{"formula": "TlCuMnN2", "sg": "P-4m2", "xc": "r2SCAN", "computed VBM–CBM gap [eV]": 0.00}
{"formula": "P", "case": "isolated sheet, εxx = +1.6%, other strain components zero, x ∥ shortest lattice vector", "xc": "PBEsol", "computed VBM–CBM gap [eV]": 0.77}
{"formula": "Al3P2As", "sg": "P3m1", "case": "+1.5% uniaxial strain along [0001]", "xc": "PBE0", "computed VBM–CBM gap [eV]": 2.70}
{"formula": "B2 CoFe", "sg": "Pm-3m", "case": "+2% biaxial strain in the (001) plane, other dimensions held", "xc": "PBE", "computed VBM–CBM gap [eV]": 0.00, "measured": "unstrained CoFe (phase not stated): band gap 0 eV (metallic, no gap)"}
{"formula": "HgCaOSe", "sg": "P3m1", "xc": "PBE", "computed VBM–CBM gap [eV]": 0.28}
{"formula": "TiNb3Ru6Al2", "sg": "P-3m1", "xc": "PBE", "computed VBM–CBM gap [eV]": 0.00}
{"formula": "ordered Cd0.25Zn0.75O", "sg": "Cm", "case": "under biaxial strain of +1.5% in the (001) plane", "xc": "HSE06@PBE", "computed VBM–CBM gap [eV]": 1.85, "measured": "Cd0.25Zn0.75O (alloy, P63mc): band gap 2.46 eV (film, near-band-edge luminescence)"}
{"formula": "HfGeO4", "sg": "P-421m", "xc": "PBE+U", "computed VBM–CBM gap [eV]": 2.42}
{"formula": "HfSiO4", "sg": "P-3m1", "case": "same cell size and shape as TiSiO4", "xc": "WC", "computed VBM–CBM gap [eV]": 4.49, "measured": "unstrained HfSiO4 (amorphous): band gap 6.0 eV"}
{"formula": "alpha-cristobalite SiO2", "sg": "P43212", "xc": "PBE0@PBE", "computed VBM–CBM gap [eV]": 8.03, "measured": "SiO2 (amorphous, fused silica): band gap 8.9 eV"}
{"formula": "PbGe3Si2N8", "sg": "Pm", "case": "uniaxial ε_[010] = -3.6%, ε⊥ = 0", "xc": "PBE", "computed VBM–CBM gap [eV]": 1.05}
{"formula": "GeS", "case": "isolated sheet", "xc": "HSE06@PBE", "computed VBM–CBM gap [eV]": 2.33}
{"formula": "sigma-phase Ta2Al", "case": "uniaxial strain ε = +1% along [110]", "xc": "PBE", "computed VBM–CBM gap [eV]": 0.00, "measured": "unstrained Ta2Al (P42/mnm): band gap 0 eV (metallic, no gap)"}
{"formula": "tetragonal perovskite PbTiO3", "case": "uniaxial ε_[110] = +3%, ε⊥ = 0", "xc": "RPBE", "computed VBM–CBM gap [eV]": 2.04}
{"formula": "ordered MoSe1.5Te0.5", "sg": "P3m1", "case": "uniaxial strain ε = +0.5% along [11-20]", "xc": "TASK", "computed VBM–CBM gap [eV]": 0.81, "measured": "MoSe1.5Te0.5 (alloy, P63/mmc): optical gap 1.42 eV (1 layer, photoluminescence peak)"}
{"formula": "Cd3SeTe2", "sg": "I-4m2", "case": "uniaxial ε_[100] = -3.6%, ε⊥ = 0", "xc": "HSE06@PBE", "computed VBM–CBM gap [eV]": 1.24}
{"formula": "Hf3Mo3Sn2", "sg": "R32", "case": "under biaxial strain of +2.4% in the (11-20) plane", "xc": "r2SCAN", "computed VBM–CBM gap [eV]": 0.00}
{"formula": "wurtzite CdTe", "case": "from an initial WZ structure", "xc": "HSE06", "computed VBM–CBM gap [eV]": 1.40, "measured": "CdTe (P63mc): band gap 1.47 eV (film, UV-Vis absorption)"}
{"formula": "SrCaTa2O6", "sg": "Imm2", "case": "-2.4% biaxial strain in the (001) plane", "xc": "PBEsol", "computed VBM–CBM gap [eV]": 0.00}
{"formula": "HfPtS4", "sg": "P2/m", "case": "+1.5% biaxial strain in the (100) plane", "xc": "HSE03", "computed VBM–CBM gap [eV]": 1.08}
{"formula": "beta-NaFeO2-type LiInSe2", "xc": "HSE06@PBE", "computed VBM–CBM gap [eV]": 2.55, "measured": "band gap 2.85 eV"}
{"formula": "α-LiAlO2", "sg": "R-3m", "case": "under biaxial strain of -0.5% in the (0001) plane", "xc": "GLLB-SC", "computed VBM–CBM gap [eV]": 10.35}
{"formula": "GeSe", "case": "isolated sheet, uniaxial strain of +2.4% parallel to the shortest primitive vector", "xc": "HSE06@PBE", "computed VBM–CBM gap [eV]": 1.26}
{"formula": "Ca4BiI5", "sg": "I4/mmm", "xc": "HSE06@PBE", "computed VBM–CBM gap [eV]": 2.55}
{"formula": "ordered Sc0.5Al0.5N", "sg": "P4/mmm", "case": "under biaxial strain of +2% in the (110) plane", "xc": "PBEsol", "computed VBM–CBM gap [eV]": 0.63}
{"formula": "WSSe", "case": "isolated sheet", "xc": "LAK", "computed VBM–CBM gap [eV]": 1.75}
{"formula": "SrCa2F6", "sg": "I4/mmm", "case": "(001) in-plane biaxial strain of +2%, no out-of-plane cell relaxation", "xc": "PBE0", "computed VBM–CBM gap [eV]": 9.43}
{"formula": "ordered Hf0.25Zr0.75Si", "sg": "Pmm2", "case": "same cell size and shape as HfTi3Si4", "xc": "PW91", "computed VBM–CBM gap [eV]": 0.00}
{"formula": "ZrPdS4", "sg": "P2/m", "case": "under biaxial strain of +2.4% in the (100) plane", "xc": "B3LYP", "computed VBM–CBM gap [eV]": 0.97}
{"formula": "TaOs2Al", "sg": "Fm-3m", "xc": "PBE", "computed VBM–CBM gap [eV]": 0.00}
{"formula": "wurtzite AlP", "case": "same cell size and shape as GaP", "xc": "PBE0", "computed VBM–CBM gap [eV]": 3.37, "measured": "unstrained AlP (phase not stated): band gap 2.45 eV (approximate)"}
{"formula": "GaAl2N3", "sg": "Cmc21", "xc": "PBE", "computed VBM–CBM gap [eV]": 3.25, "measured": "GaAl2N3 (alloy, P63mc): band gap 4.87 eV (film, optical transmittance and reflectance)"}